DFT results

PBEsol gives the (001) facet of TiNiP (space group Pnma) (10.3 Å thick film) an electron work function of 3.8 eV. PBEsol+SOC predicts that the (100) facet of CeTeCl (space group P4/nmm) (6.6 Å thick film) has a net magnetization of 0.3 μ_B/atom. HSE06 predicts that O$_{Br}$ in hexagonal lanthanum(III) bromide (with 8.33% oxygen) has a net μ$_{spin}$ per cell of 1 Bohr magnetons and a maximum spin magnetic moment on a single atom of 0.486 Bohr magnetons. HSE06 predicts that Br$_{Cl}$ in LiH$_{3}$N$_{3}$C$_{3}$O$_{3}$Cl (space group R3m) (sublattice concentration 1/4) has a unit-cell edge length a of 7.742 angstrom, a c-axis length of 10.21 angstrom, an average of the 3 shortest interatomic distances from the doping site of 2.190 angstrom and an atomic volume change ΔΩ/Ω$_{0}$ of 2.466 %. r2SCAN gives Cd$_{In}$ (next to 4 As) in In$_{2}$Ga$_{5}$P$_{2}$As$_{5}$ (space group P1) (sublattice concentration 1/4) a unit-cell edge length a of 4.004 angstrom, a lattice parameter b of 7.015 angstrom, a c-axis length of 12.26 angstrom, an average of the 4 shortest interatomic distances from the doping site of 2.612 angstrom and an atomic volume change ΔΩ/Ω$_{0}$ of -0.312 %. PET-MAD-S 1.6 (machine-learned potential) gives a neutral Mo vacancy (site 3 of 3) in WMo3S3Te5 (space group Pm) (24-atom cell, from the pure elements) (remark: doubtful: it includes the strain energy of another functional's geometry) an energy of formation of 3.9 eV. PBEsol predicts that Pt$_{Pd}$ (site 2 of 3) in Ba$_{2}$Pd$_{4}$ZnAs$_{3}$ (space group P-4m2) (sublattice concentration 1/16) (remark: doubtful: the cells may differ in a second way, such as a distortion that only some of them made, so their differences needn't come from the stated change) has a D(E) averaged from about 0.4 eV below to about 0.4 eV above E$_{F}$ of 0.474 states/eV per atom. HISS gives Ti$_{2}$Rh$_{6}$B (space group Fm-3m) a calculated band gap E$_{g}$ of 0.0 eV. rVV10 gives YNbIr2Sb2 (space group Pmn21) a conduction-band effective mass of 0.70 mₑ. MACE-MPA-0 (machine-learned potential) gives La$_{3}$Cu$_{2}$Zn$_{7}$ (space group C2/m) (remark: without LO-TO splitting) a highest-frequency Γ mode without LO–TO splitting of 170 1/cm. HISS gives the (001) facet of LaSeO$_{3}$F (space group P2$_{1}$/m) (20.1 Å thick film) a calculated direct gap E$_{g}$,dir of 6.187 eV. SevenNet-l3i5 (machine-learned potential) predicts that La$_{In}^{0}$ in La$_{2}$InSi$_{2}$ (space group P4/mbm) (relative to the pure elements, supercell of 30 atoms) (remark: doubtful) has an energy of formation of 0.5 eV. LDA gives V$_{Ag}^{0}$ in RuAg$_{2}$Zn$_{5}$ (space group Fmmm) (supercell of 32 atoms) a D(E) averaged from about 0.4 eV below to about 0.4 eV above E$_{F}$ of 0.357 states/eV per atom. HSE06 gives B$_{i}^{0}$ in Pd$_{7}$B$_{3}$ (space group P6$_{3}$mc) (40-site supercell, μ_Pd at the Pd-rich limit) (remark: doubtful: it includes the strain energy of another functional's geometry) an energy of formation of 2.3 eV. vdW-DF2 gives SrSb$_{2}$O$_{6}$ (strontium metaantimonate) (space group C2/m) a volume of 17 Å³/atom. In the lab, SrSb2O6 (P-31m) shows a volume of 14.35 Å³/atom (294 K, diffraction). r2SCAN+D3(BJ)-ATM gives W$_{Ti}$ in Ti$_{3}$AuH$_{3}$ (space group Pm-3n) (sublattice concentration 1/12) a substitution energy E$_{sub}$ of 1.7 eV. SevenNet-l3i5 (machine-learned potential) predicts that a neutral Sn vacancy (site 1 of 3) in Sn3Si7 (space group Imm2) (30-atom cell, Sn-rich) has an energy of formation of -0.1 eV. HSE06 predicts that In$_{Al}$ in MoCuAl$_{4}$ (space group I4/mmm) (sublattice concentration 1/16) has a substitution energy E$_{sub}$ of 0.5 eV. HISS gives V$_{W}^{0}$ (site 3 of 3) in NbW$_{3}$SSe$_{7}$ (space group Pm) (supercell of 24 atoms) a D(E) averaged from about 0.4 eV below to about 0.4 eV above E$_{F}$ of 0.226 states/eV per atom. WC gives FePt$_{4}$Ni$_{3}$ (space group I4/mmm) a D(E) averaged from about 0.4 eV below to about 0.4 eV above E$_{F}$ of 1.156 states/eV per atom, a spin polarisation of the electronic states near the Fermi level of -38.11 % and a maximum spin magnetic moment on a single atom of 3.199 Bohr magnetons. r2SCAN+SOC predicts that Hg$_{Au}$ in AuAg$_{3}$ (space group Pnma) (sublattice concentration 1/8) has a D(E) averaged from about 0.4 eV below to about 0.4 eV above E$_{F}$ of 0.250 states/eV per atom. WC gives KSrSb (space group P6$_{3}$/mmc) a calculated direct gap E$_{g}$,dir of 0.444 eV. r2SCAN gives CaIn$_{2}$Te$_{3}$S (space group C2) (remark: doubtful: the cell and its end members may not have kept one structure) an energy relative to the composition-weighted average of CaIn$_{2}$Te$_{4}$ and CaIn$_{2}$S$_{4}$ in their I422 forms of 32.41 meV per atom. GAM predicts that a (100) film of SrCa2Zn2 (about 9 Å thick (on the ordered crystal's own axes), with Ba for the outermost Ca) has an electron work function of 2.5 eV. MACE-MPA-0 (machine-learned potential) gives Br$_{Te}$ in TaSiTe (space group P4/nmm) (sublattice concentration 1/8) (remark: doubtful: it includes the strain energy of another functional's geometry) a substitution energy E$_{sub}$ of 0.2 eV. rev-vdW-DF2 predicts that Ba2Au3Zn4Ge (space group P-4m2) has a D(E) averaged from about 0.4 eV below to about 0.4 eV above E$_{F}$ of 0.479 states/eV per atom. PET-OMat-S (machine-learned potential) predicts that Ti$_{3}$Cr$_{2}$N$_{5}$ (space group Immm) has a volume of 9 Å³/atom. HSE06 gives the (100) facet of Rh$_{3}$In (space group Pmmn) (6.8 Å thick film) a calculated band gap E$_{g}$ of 0.0 eV. OFR2 gives Mg$_{3}$SnSTe$_{3}$ (space group Cm) a calculated band gap E$_{g}$ of 0.3 eV. r2SCAN gives Ni substituting for Ge in Mn2Ge (space group P63/mmc) (1 in 12) a unit-cell edge length a of 4.268 angstrom, a c-axis length of 5.324 angstrom, an average of the 11 shortest interatomic distances from the doping site of 2.664 angstrom and an atomic volume change ΔΩ/Ω$_{0}$ of 2.109 %. r2SCAN gives Se$_{Te}^{0}$ in CuTe$_{2}$Se$_{2}$ (space group P-1) (supercell of 30 atoms) a D(E) averaged from about 0.4 eV below to about 0.4 eV above E$_{F}$ of 0.440 states/eV per atom. r2SCAN predicts that a thin (100)-oriented layer of PdCu$_{3}$ (with a thickness of about 7 Å) has an electron work function of 4.7 eV.